| Crystal | Space group | System | observed | Functional | Remark | Result |
|---|---|---|---|---|---|---|
| Fe2 Mn1 Ni3 (100) surface | P4/nmm | 3.5 Å slab | - | DFT (LDA) | - | net magnetization 1.93 μB per atom |
| Hg1 Mg1 Se2 | Cm | - | - | MACE-MPA-0 (machine-learned potential) | - | bulk modulus B_0 41 GPa |
| ilmenite-type zinc tin trioxide (10-11) surface | - | 8.7 Å slab | bulk ZnSnO3 (R-3): optical gap = 3.7 eV (at an unstated temperature, by optical absorption) | DFT-HSE06 | - | calculated minimum direct energy gap 2.994 eV |
| Pb1 Se5 Sn4 | C2/m | neutral lead-on-selenium antisite (next to 2 Pb and 4 Sn), 30-atom supercell, referenced to the pure elements | - | DFT-HSE06 | doubtful: it includes the strain energy of another functional's geometry | energy of formation 2.30 eV |
| C1 Hf1 N1 Zr1 (100) surface | I-4m2 | 4.6 Å slab | - | DFT-PBEsol | - | surface formation energy 1.88 J m-2 |
| BiF3 | Pnma | (100) surface, 6.5 Å film | - | AM05 | doubtful: it includes the strain energy of another functional's geometry | surface formation energy 0.68 J m-2 |
| Al2 Ti1 | Pmmn | - | Al2 Ti1 (Cmmm): volume = 16.09 Å³/atom (diffraction) | DFT-PBEsol | - | average volume per atom 16.3 Å³/atom |
| Be2 Hg1 S6 Zn3 (100) surface | C2 | 16.7 Å slab | - | DFT-HSE06 | - | average nearest-neighbor distance 2.185 Å; separation of the film's two opposite outermost atomic planes 15.66 Å; shortest interatomic contact 2.033 Å |
| Pd8ON15 | P1 | far pair | - | DFT-r2SCAN | - | shortest O···O pair distance d_min 4.045 Å |
| Ge3 Hf1 La1 | P6_3/mmc | - | - | PET-MAD-S 1.6 (machine-learned potential) | - | elastic tensor component C44 43.98 GPa; ν_VRH 0.249; longitudinal sound velocity v_l (polycrystalline) 4.381 km/s; polycrystalline transverse sound velocity 2.533 km/s; Debye temperature Θ_D from the average sound velocity 299.8 K |
| Mg2Si | Pnma | (010) surface, 10.4 Å film | - | PET-OMat-S (machine-learned potential) | - | surface formation energy 0.86 J m-2 |
| S8 Ti1 Zr3 | - | neutral zirconium vacancy defect in a sheet, 36-atom supercell, referenced to the pure elements | - | DFT-r2SCAN | - | energy of formation 7.03 eV |
| B4 Cr1 W3 | Imm2 | - | - | SevenNet-0 (machine-learned potential) | - | average volume per atom 10.2 Å³/atom |
| C1 N2 Sc6 | C2/m | - | - | DFT-r2SCAN | - | electronic density of states near the Fermi level (within about 0.2 eV) 0.578 states/eV per atom |
| Nb1 Si4 Ti1 | C2/m | neutral titanium vacancy defect, 36-atom supercell | - | BEEF-vdW | - | electronic density of states near the Fermi level (within about 0.4 eV) 0.335 states/eV per atom |
| B-diniobium pentoxide | - | - | Nb2O5 (U3O8 type): band gap = 3.3 eV | r2SCAN50 | - | calculated largest energy gap near the Fermi level 7.354 eV; calculated HOMO-LUMO energy gap ΔE_HL 7.354 eV |
| L12 TiPd3 | Pm-3m | vanadium-for-titanium substitution, on 1 of 8 sublattice sites | - | DFT-PBEsol | - | energy of substitution 1.75 eV |
| Mo6 Nb1 | R-3m | - | - | DFT-PBEsol | - | electronic density of states near the Fermi level (within about 0.2 eV) 0.517 states/eV per atom |
| Rb2RhF6 | P-3m1 | - | - | HLE16 | - | calculated largest energy gap near the Fermi level 1.728 eV; calculated HOMO-LUMO energy gap ΔE_HL 0.133 eV |
| I6 Pb2 Sr1 | C2/m | - | - | rVV10 | - | m_h* (harmonic average over directions) 0.794 m₀ |
| Co2Pt2NiAl | - | (010) film, about 7 Å thick (on the ordered crystal's own axes), with Ru for the outermost Al | - | DFT-HSE06 | - | net magnetization 1.14 μB per atom |
| Au2 Cu2 Pd1 Zn2 (001) surface | C2/m | 18.8 Å slab | - | DFT-r2SCAN | - | average nearest-neighbor distance 2.642 Å; separation of the film's two opposite outermost atomic planes 17.81 Å; shortest interatomic contact 2.610 Å |
| Ga1 Mn1 Ni1 Pd1 (100) surface | I-4m2 | 9.5 Å slab | - | DFT-HSE06 | doubtful: it includes the strain energy of another functional's geometry | surface formation energy 1.51 J m-2 |
| SrTe (strontium monotelluride) | P6_3/mmc | (10-10) facet, 11.9 Å slab | bulk SrTe (Fm-3m): smallest direct gap = 3.6 eV (optical spectroscopy) | HISS+SOC | - | calculated minimum direct energy gap 2.686 eV |
| BaMgAu | P-62m | (10-10) surface, 7.0 Å film | - | rMS-RPBEl | - | work function 2.06 eV |
| Sr6ZrO8 | Fm-3m | - | - | DFT-PBEsol | - | arithmetic mean of the Voigt and Reuss shear moduli 58.51 GPa; polycrystalline Young's modulus (Hill) 145.1 GPa; elastic tensor component C11 176.7 GPa; elastic tensor component C12 51.11 GPa; elastic tensor component C44 55.84 GPa; ν_VRH 0.240 |
| F4 Fr2 Mg1 | I4/mmm | - | - | r2SCAN+SOC | doubtful: it includes the strain energy of another functional's geometry | formation enthalpy -3.28 eV atom⁻¹ |
| Al1 Ga3 Hg2 Se4 Te4 | C2 | - | - | PET-OMAD-S (machine-learned potential) | - | polycrystalline transverse sound velocity 1.706 km/s; Debye temperature Θ_D from the average sound velocity 185.2 K |
| Cd2 Hg1 S3 (100) surface | Cmc2_1 | 6.2 Å slab | - | PBEsol+D3 | - | valence band maximum below the vacuum level 5.92 eV |
| Ag2 Ca1 Se2 (11-20) surface | P-3m1 | 8.6 Å slab | - | DFT-r2SCAN | - | calculated E_g 1.25 eV |
| Mo1 Os2 Te8 W3 | P1 | - | - | PET-OMAD-S (machine-learned potential) | - | bulk modulus B_0 46 GPa |
| Au2Ag6Sb | Immm | (010) surface, 13.0 Å film | - | PET-MAD-S 1.6 (machine-learned potential) | - | surface formation energy 0.97 J m-2 |